Computed values

* CdCu2SiTeS3 (space group Pmn2_1), temperature: 300: Boltzmann equation in r2SCAN isotropic average of the lattice thermal conductivity tensor at room temperature (Boltzmann transport, r2SCAN meta-GGA) 3.21 W/m-K, κ_lat along the lowest-conductivity axis (T = 300 K, r²SCAN) 2.62 W/m-K, lattice thermal conductivity anisotropy κ_max/κ_min at room temperature (r2SCAN) 1.38, mode-averaged phonon linewidth normalized by frequency at room temperature with the r2SCAN meta-GGA 3.4 %, off-diagonal share of the lattice thermal conductivity at room temperature from r2SCAN Boltzmann transport 3.19 %
* WSrN3 (space group P2_1/c), temperature: 300, grain: 20: Boltzmann equation in r2SCAN+rVV10 isotropic average of the lattice thermal conductivity tensor at room temperature (Boltzmann transport, r2SCAN meta-GGA) 4.08 W/m-K, smallest eigenvalue of the κL tensor at room temperature (r2SCAN-BTE) 3.36 W/m-K, κph anisotropy ratio (max/min, 300 K, r2SCAN-BTE) 1.49, mean relative phonon linewidth at room temperature (BTE, r2SCAN) 1.99 %, off-diagonal share of the lattice thermal conductivity at room temperature from r2SCAN Boltzmann transport 6.05 %, average κ_lat (r2SCAN+vdW, 300 K, grain size 20 nm) 2.14 W/m-K
* ordered CdTe0.2S0.8 (space group I-4), temperature: 300: Boltzmann equation in r2SCAN isotropic average of the lattice thermal conductivity tensor at room temperature (Boltzmann transport, r2SCAN meta-GGA) 5.70 W/m-K, smallest eigenvalue of the κL tensor at room temperature (r2SCAN-BTE) 5.06 W/m-K, κph anisotropy ratio (max/min, 300 K, r2SCAN-BTE) 1.19, mean relative phonon linewidth at room temperature (BTE, r2SCAN) 1.18 %, off-diagonal share of the lattice thermal conductivity at room temperature from r2SCAN Boltzmann transport 1.71 %
* orthorhombic MgSiN2 (space group Pna21), temperature: 300, grain: 1000: Boltzmann equation in r2SCAN isotropic average of the lattice thermal conductivity tensor at room temperature (Boltzmann transport, r2SCAN meta-GGA) 58.30 W/m-K, smallest eigenvalue of the κL tensor at room temperature (r2SCAN-BTE) 53.60 W/m-K, κph anisotropy ratio (max/min, 300 K, r2SCAN-BTE) 1.14, mean relative phonon linewidth at room temperature (BTE, r2SCAN) 0.40 %, off-diagonal share of the lattice thermal conductivity at room temperature from r2SCAN Boltzmann transport 1.00 %, isotropically averaged lattice contribution to the thermal conductivity at room temperature for a crystallite size of 1000 nm (Boltzmann equation, r2SCAN functional) 43.71 W/m-K; vs observed: thermal conductivity = 23 W/(m K) (polycrystal, 300 K)
* Si2Te (space group Cmcm): Boltzmann equation in r2SCAN+D4 (remark: without scattering by electrons) isotropic average of the lattice thermal conductivity tensor at room temperature (Boltzmann transport, r2SCAN meta-GGA) 15.61 W/m-K, lattice thermal conductivity along the least conductive direction at room temperature (dispersion-corrected r2SCAN) 1.15 W/m-K, κph anisotropy ratio (max/min, 300 K, r2SCAN-BTE) 23.11
* ordered Mg0.5Cd0.5Te (space group I-42d), temperature: 300: Boltzmann equation in r2SCAN isotropic average of the lattice thermal conductivity tensor at room temperature (Boltzmann transport, r2SCAN meta-GGA) 5.09 W/m-K, smallest eigenvalue of the κL tensor at room temperature (r2SCAN-BTE) 5.08 W/m-K, κph anisotropy ratio (max/min, 300 K, r2SCAN-BTE) 1.00, mean relative phonon linewidth at room temperature (BTE, r2SCAN) 1.22 %, off-diagonal share of the lattice thermal conductivity at room temperature from r2SCAN Boltzmann transport 1.52 %
* BaMg2S3 (space group C2/m), temperature: 300, grain: 20: Boltzmann equation in r2SCAN isotropic average of the lattice thermal conductivity tensor at room temperature (Boltzmann transport, r2SCAN meta-GGA) 2.31 W/m-K, smallest eigenvalue of the κL tensor at room temperature (r2SCAN-BTE) 1.69 W/m-K, κph anisotropy ratio (max/min, 300 K, r2SCAN-BTE) 1.79, mean relative phonon linewidth at room temperature (BTE, r2SCAN) 3.17 %, off-diagonal share of the lattice thermal conductivity at room temperature from r2SCAN Boltzmann transport 16.06 %, mean phonon thermal conductivity κph at room temperature and 20 nm grain size calculated with the r2SCAN functional 1.36 W/m-K
* MgAg2SiSe4 (space group I-42m): Boltzmann equation in r2SCAN isotropic average of the lattice thermal conductivity tensor at room temperature (Boltzmann transport, r2SCAN meta-GGA) 0.82 W/m-K, smallest eigenvalue of the κL tensor at room temperature (r2SCAN-BTE) 0.62 W/m-K, κph anisotropy ratio (max/min, 300 K, r2SCAN-BTE) 1.48, mean relative phonon linewidth at room temperature (BTE, r2SCAN) 6.02 %, off-diagonal share of the lattice thermal conductivity at room temperature from r2SCAN Boltzmann transport 19.77 %
* Sn2O3 (space group P21/c), temperature: 300: Boltzmann equation in r2SCAN+rVV10 isotropic average of the lattice thermal conductivity tensor at room temperature (Boltzmann transport, r2SCAN meta-GGA) 9.01 W/m-K, smallest eigenvalue of the κL tensor at room temperature (r2SCAN-BTE) 3.01 W/m-K, lattice thermal conductivity anisotropy κ_max/κ_min at room temperature (dispersion-corrected r2SCAN) 4.54, mode-averaged phonon linewidth normalized by frequency at room temperature in r2SCAN with van der Waals corrections 1.0 %, off-diagonal share of the lattice thermal conductivity at room temperature from r2SCAN Boltzmann transport 2.00 %
* V2MnO5 (space group Cmcm), temperature: 300: Boltzmann equation in r2SCAN (remark: without scattering by spins) isotropic average of the lattice thermal conductivity tensor at room temperature (Boltzmann transport, r2SCAN meta-GGA) 3.89 W/m-K, smallest eigenvalue of the κL tensor at room temperature (r2SCAN-BTE) 2.88 W/m-K, κph anisotropy ratio (max/min, 300 K, r2SCAN-BTE) 1.69
* GaZn2O2N (space group Cmc2_1), temperature: 300: Boltzmann equation in r2SCAN isotropic average of the lattice thermal conductivity tensor at room temperature (Boltzmann transport, r2SCAN meta-GGA) 36.18 W/m-K, smallest eigenvalue of the κL tensor at room temperature (r2SCAN-BTE) 26.55 W/m-K, κph anisotropy ratio (max/min, 300 K, r2SCAN-BTE) 1.56, mean relative phonon linewidth at room temperature (BTE, r2SCAN) 0.78 %, off-diagonal share of the lattice thermal conductivity at room temperature from r2SCAN Boltzmann transport 0.76 %
* Sc2SeS2 (space group Fddd), temperature: 300: Boltzmann equation in r2SCAN isotropic average of the lattice thermal conductivity tensor at room temperature (Boltzmann transport, r2SCAN meta-GGA) 5.10 W/m-K, κ_lat along the lowest-conductivity axis (T = 300 K, r²SCAN) 4.79 W/m-K, κph anisotropy ratio (max/min, 300 K, r2SCAN-BTE) 1.13, mean relative phonon linewidth at room temperature (BTE, r2SCAN) 1.23 %, off-diagonal share of the lattice thermal conductivity at room temperature from r2SCAN Boltzmann transport 6.56 %
* ZnCu2SiTe3S (space group Cm), temperature: 300: Boltzmann equation in r2SCAN isotropic average of the lattice thermal conductivity tensor at room temperature (Boltzmann transport, r2SCAN meta-GGA) 6.00 W/m-K, smallest eigenvalue of the κL tensor at room temperature (r2SCAN-BTE) 5.52 W/m-K, κph anisotropy ratio (max/min, 300 K, r2SCAN-BTE) 1.16, mode-averaged phonon linewidth normalized by frequency at room temperature with the r2SCAN meta-GGA 1.7 %, off-diagonal share of κ_lat at room temperature with the r2SCAN meta-GGA 1.18 %
* Mg2GaSbO6 (space group R3), temperature: 300, grain: 20: Boltzmann equation in r2SCAN isotropic average of the lattice thermal conductivity tensor at room temperature (Boltzmann transport, r2SCAN meta-GGA) 10.96 W/m-K, smallest eigenvalue of the κL tensor at room temperature (r2SCAN-BTE) 10.30 W/m-K, κph anisotropy ratio (max/min, 300 K, r2SCAN-BTE) 1.10, mean relative phonon linewidth at room temperature (BTE, r2SCAN) 1.41 %, off-diagonal share of the lattice thermal conductivity at room temperature from r2SCAN Boltzmann transport 2.93 %, mean phonon thermal conductivity κph at room temperature and 20 nm grain size calculated with the r2SCAN functional 3.63 W/m-K
* GaCdAgTe3 (space group Cc), temperature: 300: Boltzmann equation in r2SCAN+rVV10 isotropic average of the lattice thermal conductivity tensor at room temperature (Boltzmann transport, r2SCAN meta-GGA) 1.59 W/m-K, smallest eigenvalue of the κL tensor at room temperature (r2SCAN-BTE) 1.51 W/m-K, κph anisotropy ratio (max/min, 300 K, r2SCAN-BTE) 1.14, mean relative phonon linewidth at room temperature (BTE, r2SCAN) 3.50 %, off-diagonal share of the lattice thermal conductivity at room temperature from r2SCAN Boltzmann transport 6.00 %
* InHg2CuSe4 (space group I-42m), temperature: 300, grain: 20: Boltzmann equation in r2SCAN+rVV10 (remark: without scattering by electrons) isotropic average of the lattice thermal conductivity tensor at room temperature (Boltzmann transport, r2SCAN meta-GGA) 1.02 W/m-K, smallest eigenvalue of the κL tensor at room temperature (r2SCAN-BTE) 0.74 W/m-K, κph anisotropy ratio (max/min, 300 K, r2SCAN-BTE) 1.58, average κ_lat (r2SCAN+vdW, 300 K, grain size 20 nm) 0.623 W/m-K
* Si2Se (space group Cmcm), temperature: 300, grain: 1: Boltzmann equation in r2SCAN+rVV10 (remark: without scattering by electrons) isotropic average of the lattice thermal conductivity tensor at room temperature (Boltzmann transport, r2SCAN meta-GGA) 20.21 W/m-K, smallest eigenvalue of the κL tensor at room temperature (r2SCAN-BTE) 2.02 W/m-K, κph anisotropy ratio (max/min, 300 K, r2SCAN-BTE) 15.71, isotropically averaged lattice contribution to the thermal conductivity at room temperature for a crystallite size of 1 nm (Boltzmann equation, r2SCAN functional) 0.849 W/m-K
* Ca2HfO4 (space group Pbca), temperature: 300: Boltzmann equation in r2SCAN isotropic average of the lattice thermal conductivity tensor at room temperature (Boltzmann transport, r2SCAN meta-GGA) 5.17 W/m-K, κ_lat along the lowest-conductivity axis (T = 300 K, r²SCAN) 4.60 W/m-K, κph anisotropy ratio (max/min, 300 K, r2SCAN-BTE) 1.27, mean relative phonon linewidth at room temperature (BTE, r2SCAN) 2.07 %, off-diagonal share of the lattice thermal conductivity at room temperature from r2SCAN Boltzmann transport 10.95 %
* ZnCu2GeTe2S2 (space group P1), temperature: 300: Boltzmann equation in r2SCAN isotropic average of the lattice thermal conductivity tensor at room temperature (Boltzmann transport, r2SCAN meta-GGA) 6.11 W/m-K, smallest eigenvalue of the κL tensor at room temperature (r2SCAN-BTE) 5.86 W/m-K, κph anisotropy ratio (max/min, 300 K, r2SCAN-BTE) 1.13, mean relative phonon linewidth at room temperature (BTE, r2SCAN) 2.05 %, off-diagonal share of the lattice thermal conductivity at room temperature from r2SCAN Boltzmann transport 1.29 %
* In2Te2S (space group Cc), temperature: 300: Boltzmann equation in r2SCAN+rVV10 isotropic average of the lattice thermal conductivity tensor at room temperature (Boltzmann transport, r2SCAN meta-GGA) 2.21 W/m-K, smallest eigenvalue of the κL tensor at room temperature (r2SCAN-BTE) 1.60 W/m-K, κph anisotropy ratio (max/min, 300 K, r2SCAN-BTE) 1.82, mean relative phonon linewidth at room temperature (BTE, r2SCAN) 1.80 %, off-diagonal share of the lattice thermal conductivity at room temperature from r2SCAN Boltzmann transport 2.35 %
* SnMgAsP (space group Cc), temperature: 300: Boltzmann equation in r2SCAN+rVV10 isotropic average of the lattice thermal conductivity tensor at room temperature (Boltzmann transport, r2SCAN meta-GGA) 12.78 W/m-K, smallest eigenvalue of the κL tensor at room temperature (r2SCAN-BTE) 11.42 W/m-K, κph anisotropy ratio (max/min, 300 K, r2SCAN-BTE) 1.29, mean relative phonon linewidth at room temperature (BTE, r2SCAN) 0.88 %, off-diagonal share of the lattice thermal conductivity at room temperature from r2SCAN Boltzmann transport 0.57 %
* InMg2CuSe4 (space group I-42m), temperature: 300: Boltzmann equation in r2SCAN+rVV10 isotropic average of the lattice thermal conductivity tensor at room temperature (Boltzmann transport, r2SCAN meta-GGA) 6.58 W/m-K, smallest eigenvalue of the κL tensor at room temperature (r2SCAN-BTE) 5.77 W/m-K, κph anisotropy ratio (max/min, 300 K, r2SCAN-BTE) 1.21, mean relative phonon linewidth at room temperature (BTE, r2SCAN) 1.36 %, off-diagonal share of the lattice thermal conductivity at room temperature from r2SCAN Boltzmann transport 1.86 %
* CdGaPS (space group Pca21), temperature: 300: Boltzmann equation in r2SCAN isotropic average of the lattice thermal conductivity tensor at room temperature (Boltzmann transport, r2SCAN meta-GGA) 10.67 W/m-K, κ_lat along the lowest-conductivity axis (T = 300 K, r²SCAN) 9.00 W/m-K, κph anisotropy ratio (max/min, 300 K, r2SCAN-BTE) 1.29, mean relative phonon linewidth at room temperature (BTE, r2SCAN) 0.80 %, off-diagonal share of the lattice thermal conductivity at room temperature from r2SCAN Boltzmann transport 1.00 %
* ZnZrNb2O8 (space group C2/c), temperature: 300: Boltzmann equation in r2SCAN isotropic average of the lattice thermal conductivity tensor at room temperature (Boltzmann transport, r2SCAN meta-GGA) 2.50 W/m-K, κ_lat along the lowest-conductivity axis (T = 300 K, r²SCAN) 1.63 W/m-K, κph anisotropy ratio (max/min, 300 K, r2SCAN-BTE) 1.99, mean relative phonon linewidth at room temperature (BTE, r2SCAN) 3.19 %, off-diagonal share of the lattice thermal conductivity at room temperature from r2SCAN Boltzmann transport 28.73 %